First-principles data

With GGA-PBEsol, we obtain for the (11-20) surface of CdZn$_4$Se$_4$Te in R3m (d$_{slab}$ = 4.1 Å) an ionization energy of 5.7 eV.

With HSE06, we obtain for the (100) surface of KMoPO$_5$Cl in P4/nmm (d$_{slab}$ = 12.9 Å) an ionization energy of 6.6 eV.

With mBEEF, we obtain for the (110) surface of gallium aluminum phosphide GaAl$_2$P$_3$ in C222$_1$ (d$_{slab}$ = 15.5 Å) an ionization energy of 6.0 eV.

Calculations on the (11-20) surface of CdInPSe in R3m (d$_{slab}$ = 10.5 Å) with r²SCAN+D4 yield an ionization energy of 5.7 eV.

Calculations on the (010) surface of strontium copper oxide Sr$_3$Cu$_2$O$_5$ in Immm (d$_{slab}$ = 3.9 Å) with vdW-DF-cx yield an ionization energy of 3.4 eV.

Calculations on the (10-11) surface of YScO3 in R-3 (18.2 Å film) with GGA-PBEsol yield an ionization energy of 4.7 eV.

With HISS, we obtain for the (100) surface of ScCuSSe in C2/m (d$_{slab}$ = 12.4 Å) an ionization energy of 5.5 eV.

With GGA-PBEsol, we obtain for the (001) surface of lithium arsenide LiAs in P2$_1$/c (d$_{slab}$ = 9.4 Å) an ionization energy of 3.9 eV.

With GGA-PBEsol, we obtain for the (110) surface of Pb$_2$SeTe in P2/m (d$_{slab}$ = 3.8 Å) an ionization energy of 4.2 eV.

With r²SCAN, we obtain for the (100) surface of Ga5P3As2 in C2 (13.1 Å film) an ionization energy of 5.0 eV.

Calculations on the (110) surface of RbCl$_2$F in P4/mmm (d$_{slab}$ = 14.0 Å) with r²SCAN+rVV10 yield an ionization energy of 6.4 eV.

Calculations on a sheet of 3R-WS2 in R3m (4 layers) with r²SCAN+rVV10 (remark: doubtful) yield an ionization energy of 5.4 eV. Measurements on WS2 (R3m) find an ionisation energy of 5.74 eV (film, 1 layer).

Calculations on the (100) surface of barium zinc titanium selenide BaZnTiSe$_4$ in P4/nbm (d$_{slab}$ = 8.1 Å) with r²SCAN+D3(BJ) yield an ionization energy of 6.1 eV.

With LDA, we obtain for the (11-20) surface of Rb2HfF6 in P-3m1 (6.1 Å film) an ionization energy of 8.0 eV.

With HSE06, we obtain for the (110) surface of Y8C4Bi in C2/m (6.9 Å film) an ionization energy of 2.9 eV.

Calculations on the (100) surface of Al5P2As3 in C2 (17.7 Å film) with BEEF-vdW yield an ionization energy of 5.2 eV.

With WC, we obtain for the (001) surface of lithium calcium antimonide LiCaSb in Pnma (d$_{slab}$ = 16.4 Å) an ionization energy of 2.2 eV.

With HSE06, we obtain for the (010) surface of scandium gallium nitride ScGaN$_2$ in Cm (d$_{slab}$ = 8.4 Å) an ionization energy of 4.8 eV.

With GGA-PBEsol, we obtain for the (100) surface of RbKSb2S4 in C2 (11.4 Å film) an ionization energy of 4.8 eV.

Calculations on the (11-20) surface of SrRh2O6 in P-31m (7.8 Å film) with GGA-PBEsol (remark: doubtful) yield an ionization energy of 5.7 eV.

With HSE12, we obtain for the (11-20) surface of SrZnBiH in P3m1 (11.2 Å film) an ionization energy of 4.7 eV.

With HISS, we obtain for a (110) thin film of cadmium zinc sulfide CdZnS$_2$ (t$_{film}$ ≈ 10 Å, surface ∥ parent {21-30}_hex, Te replacing the outermost S) an ionization energy of 6.3 eV.

Calculations on the (110) surface of Cd$_2$OTe in I-42d (d$_{slab}$ = 8.2 Å) with LDA yield an ionization energy of 5.4 eV.

With EV93, we obtain for the (110) surface of cadmium mercury telluride CdHgTe$_2$ in I-42d (d$_{slab}$ = 9.2 Å) an ionization energy of 4.8 eV.

Calculations on the (010) surface of cesium potassium hydride CsK$_4$H$_5$ in C2/m (d$_{slab}$ = 8.1 Å) with GGA-PBEsol yield an ionization energy of 3.3 eV.

Calculations on the (10-10) surface of Cd$_6$S$_2$Se$_3$Te in P31m (d$_{slab}$ = 6.4 Å) with GGA-PBEsol yield an ionization energy of 5.8 eV.

With HISS, we obtain for a two-dimensional crystal of lithium chromium bromide LiCrBr$_4$ in P2/m (2-layer slab) an ionization energy of 7.9 eV.

Calculations on a two-dimensional crystal of CoS$_2$O$_6$F$_2$ in P-3 (1-layer) with HSE06 yield an ionization energy of 8.2 eV.

With HSE06, we obtain for the (100) surface of Rb$_2$PdSSe in Cmc2$_1$ (d$_{slab}$ = 7.4 Å) an ionization energy of 3.1 eV.

Calculations on the (11-20) surface of cadmium tin sulfide CdSnS$_2$ in P6$_3$mc (d$_{slab}$ = 6.0 Å) with LDA yield an ionization energy of 5.4 eV.

With HSE06, we obtain for the (100) surface of magnesium cadmium zinc selenide Mg$_2$CdZnSe$_4$ in I-42m (d$_{slab}$ = 11.8 Å) an ionization energy of 6.7 eV.

Calculations on the (100) surface of CdZn$_4$S$_3$Se$_2$ in I-4m2 (d$_{slab}$ = 3.9 Å) with GGA-PBEsol yield an ionization energy of 5.5 eV.